Simulation summary

DD-r²SCANH predicts that Cd substituting for Tl in Tl3TaS3Se (space group R3m) (1 in 12) has a theoretical largest energy gap near the Fermi level of 1.436 eV, a theoretical HOMO-LUMO energy gap ΔEHL of 1.081 eV, a total spin magnetic moment of the cell of 1 Bohr magnetons and a maximum spin magnetic moment on a single atom of 0.317 Bohr magnetons.
r²SCAN+rVV10 predicts that a neutral vacancy on the Te sublattice in tetragonal Al2SrTe4 (space group I422) (28-atom cell) has a theoretical largest energy gap near the Fermi level of 1.643 eV and a theoretical HOMO-LUMO energy gap ΔEHL of 1.643 eV.
HSE06 gives Ga3Al2N2P3 (space group I-4m2) a theoretical largest energy gap near the Fermi level of 0.782 eV and a theoretical HOMO-LUMO energy gap ΔEHL of 0.782 eV.
DD-r²SCANH predicts that Br substituting for P in zinc-blende BP (space group F-43m) (1 in 27) (remark: doubtful: the moment doesn't fit the electron count, so bands are partly filled on this k-mesh) has a theoretical largest energy gap near the Fermi level of 0.865 eV, a theoretical HOMO-LUMO energy gap ΔEHL of 0.000 eV, a total spin magnetic moment of the cell of 0.750 Bohr magnetons and a maximum spin magnetic moment on a single atom of 0.039 Bohr magnetons. In experiments on undoped BP (F-43m), the band gap is 2.1 eV (indirect).
DSH predicts that tetragonal Al2In3AsSb4 (space group I-4m2) has a theoretical largest energy gap near the Fermi level of 0.776 eV and a theoretical HOMO-LUMO energy gap ΔEHL of 0.776 eV.
GW (G0W0@PBEsol) gives Ca replacing Ba in tetragonal ZnLa2BaO5 (space group I4/mcm) (1 in 4) (remark: doubtful: the step to a band edge, which was taken from another method's bands, may not hold here) a theoretical largest energy gap near the Fermi level of 5.044 eV and a theoretical HOMO-LUMO energy gap ΔEHL of 5.044 eV. Experimentally, ZnLa2BaO5 (I4/mcm) has an optical gap of 4.7 eV (roughly, from a Tauc plot for an indirect gap, at an unstated temperature, by diffuse reflectance, on a powder).
optB88-vdW gives a neutral O interstitial in monoclinic SnMg4SiO8 (space group C2/m) (28-atom cell) a theoretical largest energy gap near the Fermi level of 2.166 eV and a theoretical HOMO-LUMO energy gap ΔEHL of 2.166 eV.
HSE06 gives monoclinic Zn3CdS3Te (space group Cm) a theoretical largest energy gap near the Fermi level of 1.215 eV and a theoretical HOMO-LUMO energy gap ΔEHL of 1.215 eV.
SOGGA11 gives monoclinic Al2Ga5InP8 (space group Pm) a theoretical largest energy gap near the Fermi level of 0.896 eV and a theoretical HOMO-LUMO energy gap ΔEHL of 0.896 eV.
HSE06 predicts that a neutral vacancy on the Zn sublattice (site 3 of 4) in monoclinic Zn4Cd3O7 (space group Cm) (28-atom cell) (remark: doubtful) has a theoretical largest energy gap near the Fermi level of 0.524 eV.
HSE06 gives a neutral vacancy on the S sublattice (next to 2 Cd and 2 Ga) in monoclinic GaCd2AgS2Se2 (space group Pm) (32-atom cell) a theoretical largest energy gap near the Fermi level of 0.789 eV and a theoretical HOMO-LUMO energy gap ΔEHL of 0.000 eV.
WC gives Lu replacing Sc (site 2 of 2) in monoclinic Sc4Y3LaO12 (space group Pm) (1 in 8) a theoretical largest energy gap near the Fermi level of 4.086 eV and a theoretical HOMO-LUMO energy gap ΔEHL of 4.086 eV.